{"formula": "HgBaS2", "sg": "Pa-3, no. 205", "case": "neutral Hg monovacancy, Hg-rich regime", "xc": "r2SCAN+rVV10", "E_form [eV]": 3.11}
{"formula": "Ag2MoO4", "sg": "Pnnm", "xc": "HSE06", "computed bandgap [eV]": 2.40, "measured": "Ag2MoO4 (Fd-3m): optical gap = 3.38 eV (the highest of five samples, the lowest being 3.30 eV, at an unstated temperature, by diffuse reflectance, on a powder)"}
{"formula": "Ir3GeSi2", "sg": "Pnma, no. 62", "xc": "r2SCAN", "E_f [eV/atom]": -0.61}
{"formula": "BiNaSiO5", "sg": "Pna21, no. 33", "xc": "HSE06", "computed bandgap [eV]": 2.88}
{"formula": "ordered BaTe0.5S0.5", "sg": "R-3m, no. 166", "xc": "r2SCAN+rVV10", "G [GPa]": 22, "tensile modulus [GPa]": 55}
{"formula": "BeAg24Sr7F48", "sg": "Cm, no. 8", "xc": "HSE06", "computed bandgap [eV]": 0.00}
{"formula": "W3Tl2O12", "sg": "Pbcn, no. 60", "xc": "r2SCAN+U", "first-stage gravimetric O2 release capacity [%]": 2.0}
{"formula": "Hf2CS2", "sg": "P-3m1, no. 164", "xc": "r2SCAN", "theoretical density [g/cm^3]": 7.74, "energy relative to competing phases [meV per atom]": 111, "atomization energy per atom [eV/atom]": 6.69, "density of states at the Fermi level [per eV per atom]": 0.14}
{"formula": "CsIrPtSiAs", "sg": "Imm2", "xc": "PBEsol", "volume per atom [Å³ per atom]": 23.3}
{"formula": "YCI", "sg": "P21/c, no. 14", "xc": "rev-vdW-DF2", "volume per atom [Å³ per atom]": 24.9, "measured": "YCI (C2/m): volume = 24.03 Å³/atom (diffraction)"}
{"formula": "Sc2B3C", "sg": "P6/mmm, no. 191", "xc": "PBEsol", "volume per atom [Å³ per atom]": 9.2}
{"formula": "Heusler Ni2LiGe", "sg": "Fm-3m, no. 225", "case": "(110) surface", "xc": "r2SCAN", "workfunction [eV]": 4.07}
{"formula": "TiZnCu2S4", "sg": "I-42m, no. 121", "xc": "HSE06", "computed bandgap [eV]": 1.64}
{"formula": "Be27PoS26", "sg": "R3m, no. 160", "xc": "G0W0 with spin-orbit coupling", "computed bandgap [eV]": 2.15}
{"formula": "hcp La", "sg": "P63/mmc", "case": "no spin", "xc": "r2SCAN+rVV10", "E_f [eV/atom]": 0.03}
{"formula": "Na2SeS4", "sg": "P21/c", "xc": "HSE06+D3", "E_f [eV/atom]": -0.58}
{"formula": "Cu5NiCa6As6", "sg": "P-62m, no. 189", "case": "(11-22) surface", "xc": "r2SCAN", "remark": "on the NiCu2As3 side of (11−22), C next to Ca and Ni, H to Ni", "activation barrier Ea for dissociative adsorption of CH4(g) calculated with the r2SCAN functional [eV]": 0.14, "DFT-r2SCAN reaction barrier for CH4 dissociation from the adsorbed molecular precursor [eV]": 0.32, "transition-state energy ETS for dissociative adsorption of CH4 (r²SCAN) [eV]": 0.14}
{"formula": "Ga3Mg3LiTe8", "sg": "P-4, no. 81", "xc": "r2SCAN", "E_f [eV/atom]": -0.75}
{"formula": "orthorhombic Ca3AsN", "case": "(001) surface", "xc": "r2SCAN+rVV10", "remark": "may be polar", "specific surface energy [J m⁻²]": 1.23}
{"formula": "Au5V2Ti4C5", "sg": "P63/mmc, no. 194", "xc": "r2SCAN", "E_f [eV/atom]": -0.58}
{"formula": "Al3FeMn2", "sg": "P4/mmm, no. 123", "xc": "r2SCAN", "theoretical density [g/cm^3]": 5.15, "energy relative to competing phases [meV per atom]": 17, "atomization energy per atom [eV/atom]": 3.93, "density of states at the Fermi level [per eV per atom]": 0.48}
{"formula": "LiNi8Si8Te8", "sg": "R-3m", "xc": "r2SCAN", "E_f [eV/atom]": -0.28}
{"formula": "VCuAgRbTe4", "sg": "Ama2, no. 40", "xc": "HSE06", "computed min. direct gap [eV]": 1.27, "bandgap calculated with spin–orbit coupling (SOC) [eV]": 1.11}
{"formula": "Bi3Mg2Ba2", "sg": "C2/m, no. 12", "xc": "r2SCAN+rVV10", "volume per atom [Å³ per atom]": 35.8}
{"formula": "TaZr2Si", "sg": "P42/n, no. 86", "xc": "r2SCAN", "volume per atom [Å³ per atom]": 19.2}
{"formula": "TcSn16Zr7O48", "sg": "P-31m, no. 162", "xc": "r2SCAN", "E_f [eV/atom]": -2.30}
{"formula": "AlTi2BaO", "sg": "P4/nmm, no. 129", "xc": "r2SCAN, for its lowest face", "surface energy γ [J m⁻²]": 0.22, "work function [eV]": 2.41}
{"formula": "VW4Ge3", "sg": "I4/mcm", "case": "(110) surface", "xc": "r2SCAN", "specific surface energy [J m⁻²]": 1.56}
{"formula": "Zr4Hf5CsN10", "sg": "R-3m, no. 166", "xc": "r2SCAN", "compression modulus [GPa]": 210}
{"formula": "AlWO6H3", "sg": "P63, no. 173", "xc": "r2SCAN+rVV10", "net magnetic moment μ [Bohr magnetons per atom]": 0.00}
{"formula": "Cs3BS3", "sg": "R-3c, no. 167", "xc": "r2SCAN0", "E_f [eV/atom]": -1.24}
{"formula": "Pt8Ge5As3S8", "sg": "P1, no. 1", "xc": "r2SCAN", "net magnetic moment μ [Bohr magnetons per atom]": 0.00}